{"compound": "NaCdPO4", "space_group": "I-4", "system": "-1.5% biaxial strain in the (100) plane", "measured": "unstrained NaCdPO4 (Pna21): volume = 12.71 Å³/atom (diffraction)", "method": "DFT-LDA", "volume [Å³ per atom]": 14.5}
{"compound": "ScZnSe2", "space_group": "R-3m, rhombohedral", "system": "at the lattice parameters of MgScSe2", "method": "HSE06 hybrid DFT", "lowest optical phonon at the zone centre (negative if imaginary) [cm⁻¹]": 77.55}
{"compound": "AlNaMg2Te4", "space_group": "I-42m, tetragonal", "method": "r2SCAN meta-GGA", "remark": "without LO-TO splitting", "highest zone-center phonon [cm⁻¹]": 309}
{"compound": "CuYSi", "space_group": "P4/nmm, tetragonal", "method": "DFT (PBEsol)", "density of states within about 0.2 eV of the Fermi level [states/eV per atom]": 0.391, "shear modulus (Hill average) [GPa]": 62.76, "Young's modulus (Hill average) [GPa]": 156.5, "elastic constant C11 [GPa]": 183.4, "elastic constant C12 [GPa]": 45.09, "elastic constant C13 [GPa]": 75.28}
{"compound": "AuZrGe2", "space_group": "P4/nmm, tetragonal", "system": "at the lattice parameters of ZrCuGe2", "method": "HSE06 hybrid DFT", "remark": "doubtful: the k-mesh, or the interpolation on it, may be too coarse", "density of states within about 0.2 eV of the Fermi level [states/eV per atom]": 0.385}
{"compound": "HgMg4S2Se3", "space_group": "R3m, rhombohedral", "method": "HSE06 hybrid DFT", "calculated band gap [eV]": 1.70}
{"compound": "YLi3As2", "space_group": "P-3m1, trigonal", "method": "r2SCAN meta-GGA", "hole mass (harmonic mean over directions) [m_e]": 0.287, "shear modulus (Hill average) [GPa]": 49.72, "Young's modulus (Hill average) [GPa]": 116.2, "elastic constant C11 [GPa]": 133.1, "elastic constant C12 [GPa]": 25.41}
{"compound": "Zn2NiCo", "space_group": "P4/mmm, tetragonal", "method": "DFT-LDA", "remark": "without LO-TO splitting", "highest zone-center phonon [cm⁻¹]": 302}
{"compound": "Be3ZnS3Te", "space_group": "R3m", "method": "r2SCAN meta-GGA", "remark": "without LO-TO splitting", "highest zone-center phonon [cm⁻¹]": 609}
{"compound": "Sn5GeSiC3", "space_group": "Cm, monoclinic", "method": "PET-MAD-S 1.6 (machine-learned potential)", "volume [Å³ per atom]": 20.0}
{"compound": "Sc3GaAl2N6", "space_group": "P3m1", "method": "r2SCAN meta-GGA", "volume [Å³ per atom]": 12.5}
{"compound": "Zn2CuMg3", "space_group": "P4/mmm, tetragonal", "method": "r2SCAN meta-GGA", "density of states within about 0.2 eV of the Fermi level [states/eV per atom]": 0.283, "Drude plasma energy (mean over directions) [eV]": 8.334, "Drude plasma energy (in the basal plane) [eV]": 8.281, "Drude plasma energy (along c) [eV]": 8.439, "resistivity times mean free path, ρλ (mean over directions) [10⁻¹⁶ Ω m²]": 9.142, "resistivity times mean free path, ρλ (in the basal plane) [10⁻¹⁶ Ω m²]": 9.160}
{"compound": "InMoO4F", "space_group": "C2/m", "system": "at 6 GPa", "method": "r2SCAN+D3(BJ)", "calculated band gap [eV]": 4.09}
{"compound": "δ′-Ti2N", "space_group": "I41/amd", "method": "rSCAN", "density of states within about 0.2 eV of the Fermi level [states/eV per atom]": 0.419}
{"compound": "AlCdSbSe", "space_group": "R3m, rhombohedral", "method": "PBEsol on HSE06 bands + spin-orbit coupling", "electron mobility at 300 K (mean over directions) [cm²/(V s)]": 1117, "electron mobility at 300 K (in the basal plane) [cm²/(V s)]": 1016, "electron mobility at 300 K (along c) [cm²/(V s)]": 1317, "electron mobility at 300 K (in the strained plane, on average) [cm²/(V s)]": 1016, "electron mobility at 300 K (normal to the strained plane) [cm²/(V s)]": 1317, "hole mobility at 300 K (mean over directions) [cm²/(V s)]": 271.0}
{"compound": "AlIn2Zr3", "space_group": "P4/mmm, tetragonal", "method": "PET-OMat-S (machine-learned potential)", "remark": "without LO-TO splitting", "highest zone-center phonon [cm⁻¹]": 296}